DFT results

Task: estimate the rVV10 result for SnGeS2 [No. 123].
Answer: stiffness matrix element C44 22.12 GPa, Poisson's ratio (Hill) 0.260, longitudinal wave speed c_L in a polycrystal 4.756 km/s, isotropic aggregate V_S 2.708 km/s and Debye temperature Θ_D from the average sound velocity 313.3 K

Task: estimate the HISS result for Mg3Y2Lu2Co2 [C2/m] (C2/m order with 42% unlike pairs).
Answer: theoretical E_gap 0.0 eV

Task: estimate the BLYP result for Cs2SiH6 [Fm-3m].
Answer: mean atomic volume 19 Å^3/atom

Task: estimate the HSE06+D3 result for C8H12O4 [P-1].
Answer: mean atomic volume 8 Å^3/atom
In the lab, it shows a volume of 8.54 Å³/atom (298 K, diffraction).

Task: estimate the HSE06+BSE result for sodium hexafluorotitanate (Na2TiF6) [No. 162].
Answer: lowest direct exciton binding energy 4.119 eV, E_X (lowest bright state) 4.084 eV and BSE refractive index at 589 nm 1.553
When Na2TiF6 (hexagonal, P321) is measured, the refractive index is 1.412 (at 589 nm, along c).

Q: What does r2SCAN meta-GGA give for Cs6TeSO8F2 [No. 216] (-1.5% isotropic strain within the (111) plane) (remark: doubtful)?
A: The directionally averaged hole effective mass (harmonic mean) is 3.892 mₑ.

Task: estimate the DFT-LDA result for Mg6InAl [No. 123].
Answer: theoretical E_gap 0.0 eV

Task: estimate the r²SCAN-L result for manganese monosilicide (MnSi) [No. 221].
Answer: mean atomic volume 11 Å^3/atom
As measured, MnSi (P213) has a volume of 11.82 Å³/atom (diffraction).

Q: What does r2SCAN meta-GGA give for Ru3Pd3Al5Sn [No. 35]?
A: The mean atomic volume is 14 Å^3/atom.

Q: What does EV93 give for CuGa2AsSe2 [No. 119] (remark: doubtful: the gap is so narrow that the bands may be inverted)?
A: The directionally averaged hole effective mass (harmonic mean) is 0.148 mₑ.

Task: estimate the TM result for L12 PtCo3 ((110) plane strained biaxially by -2.4%, remaining dimensions unchanged).
Answer: net spin moment 1.4 μB per atom

Q: What does vdW-DF3-opt2 give for ScZrBi [No. 129] (remark: without LO-TO splitting)?
A: The ω_max(Γ) is 231 1/cm.

Task: estimate the r2SCAN meta-GGA result for La8Pt2Se2TeS3 [No. 12] ((100) plane strained biaxially by -2.25%, remaining dimensions unchanged).
Answer: DOS within ~0.4 eV of E_F 0.599 states/eV per atom, strain energy E_s 17.50 meV per atom and direction-averaged in-plane stress σ_ip (positive for tension) -4.794 GPa

Task: estimate the r²SCAN+rVV10 result for PbGe3Se6 [No. 6].
Answer: DOS within ~0.2 eV of E_F 0.322 states/eV per atom

Q: What does r²SCAN+D4 give for Zn8AlGa [No. 12]?
A: The mean atomic volume is 15 Å^3/atom.

Q: What does MACE-MPA-0 (machine-learned potential) give for Mg2ScIn3 [No. 65]?
A: The incompressibility is 52 GPa.

Q: What does GGA-PBEsol give for Fe3In2B2 [No. 65] (spin-paired calculation)?
A: The lattice parameter a is 2.916 Å, the lattice constant b is 19.23 Å, the unit-cell parameter c is 2.847 Å, the ρ is 8.710 g/cm³ and the mean nearest-neighbour distance is 2.225 Å.

Q: What does HSE06 hybrid DFT give for Ta3MoO8 [No. 139]?
A: The ΔE_f is -2.3 eV per atom.

Task: estimate the rev-vdW-DF2 result for TiMn2S6 [C2/m] (at 1 GPa).
Answer: mean atomic volume 18 Å^3/atom

Task: estimate the PBE0 result for CdHg3PbSe5 [No. 44].
Answer: theoretical E_gap 1.1 eV

Task: estimate the HSEsol+SOC result for CsScH2P2O8 [No. 14] (uniaxially strained by +1.5% along [100]) (remark: doubtful).
Answer: directionally averaged hole effective mass (harmonic mean) 3.077 mₑ

Task: estimate the GGA-PBEsol result for Ca2MnO3 [No. 71] (uniaxially strained by +2.4% along [010]).
Answer: largest local spin magnetic moment μ_spin 4.087 μB, strain energy E_s 3.780 meV per atom and uniaxial tensile stress (negative in compression) 3.932 GPa

Task: estimate the r2SCAN meta-GGA result for Au2Ag2Ga [No. 127] (uniaxially strained by -3% along [110]) (remark: doubtful: two programs disagree under PBEsol).
Answer: reflectivity at 589 nm 83.48 %, imaginary part of the refractive index at 589 nm 4.137 and refractive index at 193 nm 1.123

Q: What does HSE06 hybrid DFT give for YZrNO2 [No. 24] (P = 8 GPa)?
A: The lattice parameter a is 5.594 Å, the lattice constant b is 5.690 Å, the unit-cell parameter c is 7.977 Å, the ρ is 5.916 g/cm³, the mean nearest-neighbour distance is 2.116 Å and the shortest N–X distance (X in the first shell) is 2.038 Å.

Q: What does HSE06 hybrid DFT give for Ta6C3N [No. 146] (remark: doubtful: it includes the strain energy of another functional's geometry)?
A: The ΔE_f is -0.8 eV per atom.

Task: estimate the WC result for orthorhombic perovskite BTO (+1.8% shear, axes [001] and [010]) (remark: doubtful).
Answer: directionally averaged hole effective mass (harmonic mean) 1.221 mₑ

Task: estimate the HSE06@PBE result for GeSiO4 [No. 113] ((100) plane strained biaxially by +1.6%, remaining dimensions unchanged).
Answer: theoretical E_gap 4.5 eV

Task: estimate the r2SCAN meta-GGA result for K2BaIrO5 [No. 71] (+1% isotropic strain within the (001) plane).
Answer: out-of-plane strain ε_⊥ for the (001) orientation -0.500 %

Task: estimate the GGA-PBEsol result for Ra2Sr2SiGe [No. 115] (remark: without LO-TO splitting).
Answer: ω_max(Γ) 186 1/cm

Task: estimate the rMS-RPBEl result for Cd2Zn3Ga3 [No. 155] (+3% isotropic strain within the (0001) plane) (remark: doubtful).
Answer: DOS within ~0.2 eV of E_F 0.357 states/eV per atom

Task: estimate the SevenNet-0 (machine-learned potential) result for CoNi2Ga3 [No. 123].
Answer: softest optical mode frequency at q = 0 (negative if unstable) 91.05 1/cm

Q: What does GGA-PBEsol give for CdZn [No. 221]?
A: The DOS within ~0.2 eV of E_F is 0.378 states/eV per atom.